Computed values

At the GGA-PBE level, Ba2 O6 Pb1 Sn1 [P4/mmm] shows a V/N of 15.4 Å³ per atom. At the GGA-PBE level, Al4P2AsSb [Cm] shows a hole effective mass (harmonic mean over directions) of 0.255 m₀. At the MACE-MPA-0 (machine-learned potential) level, zinc tin trioxide [Ibam] (remark: without LO-TO splitting) shows a highest-frequency Γ mode without LO–TO splitting of 786 cm⁻¹. At the SevenNet-0 (machine-learned potential) level, Ag4 Au1 Cu1 In2 [Pmm2] shows a ΔH_f of -0.04 eV atom⁻¹. At the GGA-PBE level, a sheet of ZrTe2 (+1.5% biaxial strain in its plane) shows a vacuum work function of 4.88 eV. According to GGA-PBEsol, As1 In3 P1 Sb1 [Cm] ((100) in-plane biaxial strain of +1.2%) has a lattice parameter a of 14.35 Å, a lattice parameter b of 4.395 Å, a c lattice constant of 6.215 Å, a theoretical density of 5.377 g/cm³, a nearest-neighbor distance averaged over all atoms of 2.617 Å and a shortest center-to-vertex distance in the Sb coordination polyhedron of 2.789 Å. At the LDA level, Ga3 In5 Te8 [P3m1] (remark: doubtful: it includes the strain energy of another functional's geometry) shows a ΔH_f of -0.27 eV atom⁻¹. According to GGA-PBEsol, cubic dimagnesium stannide has a polycrystalline shear modulus in the Voigt-Reuss-Hill approximation of 28.08 GPa, a VRH-averaged elastic modulus E of 69.53 GPa, a C11 of 76.42 GPa, a C12 of 28.11 GPa, a C44 of 31.06 GPa and a VRH Poisson's ratio of 0.238. Experiment gives it a shear modulus of 34.2 GPa (Voigt average from measured stiffnesses), a C11 of 82.4 GPa (sound velocities), a C12 of 20.8 GPa (300 K) and a C44 of 36.6 GPa. At the GGA-PBE level, Nb4SiCN2 [C2/m] (+4.5% biaxial strain in the (001) plane, other dimensions held) shows a theoretical bandgap energy of 0.00 eV. At the GGA-PBEsol level, As2 Ba1 Co1 Fe1 [I-4m2] shows a V/N of 18.9 Å³ per atom. At the GGA-PBE level, Cu2 Ir1 Ti1 [F-43m] shows a V/N of 13.8 Å³ per atom. At the MACE-MPA-0 (machine-learned potential) level, Hg2 Pd1 Zn1 [Pmm2] shows a V/N of 18.9 Å³ per atom. At the LDA level, Ce1 Cs1 O2 [P4/mmm] (-1% uniaxial deformation along [001]) shows a V/N of 21.1 Å³ per atom. At the GGA-PBE level, Al13 Cd1 Co2 [Amm2] ((001) in-plane biaxial strain of +0.5%) shows a N(E) within ~0.4 eV of E_F of 0.436 states/eV per atom, a strain energy per atom of 0.421 meV/atom and a direction-averaged in-plane stress σ_ip (positive for tension) of 0.709 GPa. According to HSE03, rutile ferrous fluoride [P42/mnm] has a theoretical lowest direct bandgap of 3.611 eV and a largest local magnetic moment (spin contribution) of 3.724 Bohr magnetons. As measured, it has an ordered moment of 3.93 μB (rutile, single crystal, for Fe, high-energy nonresonant magnetic x-ray diffraction). At the GGA-PBEsol level, Ag1 Bi1 I1 P1 [Pm] (at 1.5 GPa) shows a N(E) within ~0.2 eV of E_F of 0.257 states/eV per atom. At the r²SCAN level, Nb [Im-3m] shows a V/N of 18.0 Å³ per atom. Experiment gives it a volume of 18.56 Å³/atom (diffraction). According to revPBE, Ge1 O4 Sn1 [P-4m2] (lattice parameters set to HfSnO4 values) has a theoretical bandgap energy of 0.00 eV. At the r2SCAN+SOC level, Ag1 Au1 Pd2 [C2/m] (at 5 GPa) shows a DOS(E_F) of 0.516 states/eV per atom and an average Fermi velocity of 5.462 10⁵ m/s. At the GFN1-xTB (tight binding) level, spinel zinc gallium oxide (+2.4% uniaxial deformation along [111]) shows a V/N of 11.8 Å³ per atom. According to GGA-PBE, K4ZnBiAs [R3m] has a polycrystalline shear modulus in the Voigt-Reuss-Hill approximation of 5.74 GPa, a VRH-averaged elastic modulus E of 14.97 GPa, a C11 of 23.02 GPa, a C12 of 7.61 GPa and a C13 of 5.35 GPa. At the RPBE level, Bi1 La1 Ni2 Si1 [I4mm] shows a theoretical bandgap energy of 0.00 eV. According to SevenNet-l3i5 (machine-learned potential), CdZnSe2 [R3m] (+4.5% biaxial strain in the (0001) plane) has a minimum optical phonon frequency ω_min at the Γ point (imaginary modes negative) of 44.92 cm⁻¹. According to GGA-PBE, BeS [F-43m] (on the lattice of BeSe) has a theoretical lowest direct bandgap of 4.370 eV.